{"compound": "HgZrAs₂", "space_group": "P-4m2", "method": "r2SCAN", "E_f [eV per atom]": -0.31}
{"compound": "V₅Li₃O₈", "space_group": "P2", "method": "r2SCAN+U", "atomic volume [Å3/atom]": 9.2}
{"compound": "AuNa₅As₂", "space_group": "R-3m", "method": "DD-RSH-CAM with spin-orbit coupling", "offset of the lowest direct gap above the band gap calculated with DD-RSH-CAM [eV]": 0.61}
{"compound": "ULi₂F₇", "space_group": "R3m", "method": "r2SCAN", "crystallographic density Dx [g/cm³]": 3.22, "formation energy ΔEcp relative to the most competing phases [meV atom⁻¹]": 97, "cohesive energy of the solid [eV per atom]": 4.96}
{"compound": "PbNiF4", "space_group": "C2/c", "method": "r2SCAN+U", "E_f [eV per atom]": -2.42}
{"compound": "Na5CrCl8", "space_group": "Cmmm", "method": "r2SCAN+U+rVV10", "E_f [eV per atom]": -1.89}
{"compound": "NiFeSiO4", "space_group": "Imma", "method": "r2SCAN+U", "remark": "the magnetic order is undecided", "net magnetic moment μ [μ_B/atom]": 0.86}
{"compound": "Hg₈MnO", "space_group": "C2/m", "method": "PBEsol", "largest atomic magnetic moment [μ_B]": 3.47, "spontaneous magnetization [T]": 0.00, "modulus of the electron spin polarization P(EF) [%]": 0.0, "lowest energy among non-FM spin configurations, referenced to FM [meV per magnetic atom]": -128}
{"compound": "Ni₈Ti", "space_group": "I4/mmm", "method": "r2SCAN", "largest atomic magnetic moment [μ_B]": 0.56, "spontaneous magnetization [T]": 0.41, "modulus of the electron spin polarization P(EF) [%]": 63, "lowest energy among non-FM spin configurations, referenced to FM [meV per magnetic atom]": 27}
{"compound": "Be₂LiNa₃F₈", "space_group": "P-3m1", "method": "r2SCAN", "atomic volume [Å3/atom]": 10.5}
{"compound": "MnCeAsO", "space_group": "P4/nmm", "method": "r2SCAN", "degree of spin polarisation of a current flowing in the best direction [%]": 0.0, "maximum altermagnetic splitting ΔE_max [eV]": 0.00, "average AM spin splitting [eV]": 0.000}
{"compound": "CsCl-type lead sulfide", "method": "r2SCANh", "atomic volume [Å3/atom]": 24.0, "measured": "PbS (Fm-3m): volume = 25.91 Å³/atom (150 K, diffraction)"}
{"compound": "K2BC3N3", "space_group": "Fdd2", "method": "HSE06", "calculated Eg^dir [eV]": 3.44}
{"compound": "MoLi₂NaF₆", "space_group": "R3", "system": "gap: HSE06, wavelength: 589, thickness: 500", "method": "r2SCAN+U", "calculated Kane energy EP of the lowest direct interband transition [eV]": 0.02}
{"compound": "InSnI3", "space_group": "Cmcm", "method": "r2SCAN", "crystallographic density Dx [g/cm³]": 5.04, "formation energy ΔEcp relative to the most competing phases [meV atom⁻¹]": 9, "cohesive energy of the solid [eV per atom]": 2.41}
{"compound": "PdYAs", "space_group": "Pnma", "method": "the RPA on formation and cohesion (on PBEsol's orbitals)", "E_coh (RPA) [eV per atom]": 4.79}